First-principles data

crystal	space group	system	method	remark	maximum zone-center phonon frequency (no LO-TO splitting) [cm-1]	observed
C2ClNO	P-1	-	PET-OMAD-S+D3(BJ) (machine-learned potential)	without LO-TO splitting	2259	-
Bi2 Ge1 Te4	R-3m, no. 166	-	rVV10	without LO-TO splitting	140	highest zone-centre phonon 159.8 cm⁻¹ (single crystal, 4 K, Raman scattering)
Al3 Co1 Pt2	P4/mmm, no. 123	uniaxial ε_[110] = +1.5%, ε⊥ = 0	PET-OMAD-S (machine-learned potential)	without LO-TO splitting	337	-
Mg1 O6 Ta2	C2/m, no. 12	-	MACE-MPA-0 (machine-learned potential)	without LO-TO splitting	847	-
Rh1 Zn1 Zr2	Fm-3m, no. 225	-	PET-OMAD-S (machine-learned potential)	without LO-TO splitting	187	-
ordered InP0.4As0.6	Cm, no. 8	at 6 gigapascals	HSE06 hybrid DFT	without LO-TO splitting	358	-
As2 Cs1 Mg4 P1	P4/mmm, no. 123	+1% (100) biaxial strain	DFT (PBEsol)	without LO-TO splitting	314	-
O6 Sb1 Sc1 Zn2	R3, no. 146	-	r²SCAN+D3(BJ)-ATM	without LO-TO splitting	726	-
Mo1 N3 V2	R32, no. 155	-	DFT-LDA	without LO-TO splitting	673	-
Ag1 Ca2 Ga1 Rh1	Imm2, no. 44	-	HSE06 hybrid DFT	without LO-TO splitting	234	-
ordered AlP0.8Sb0.2	Imm2, no. 44	lattice parameters set to Ga5P4Sb values	r2SCAN meta-GGA	without LO-TO splitting	453	-
brownmillerite Sr2In2O5	Ima2	+2% uniaxial strain along [001]	DFT (PBEsol)	without LO-TO splitting	647	-
Mg1 Rh5	R32, no. 155	-	PET-OMat-S (machine-learned potential)	without LO-TO splitting	295	-
Cl1 Ga1 O1	P2_1/m, no. 11	-	PET-OMat-S+D3(BJ) (machine-learned potential)	without LO-TO splitting	647	-
Al1 Ba2 O6 Ta1	Fm-3m, no. 225	-	HSE06 hybrid DFT	without LO-TO splitting	798	-
Cd1 P1 Rb1	P6_3/mmc, no. 194	-	PET-OMat-S (machine-learned potential)	without LO-TO splitting	251	-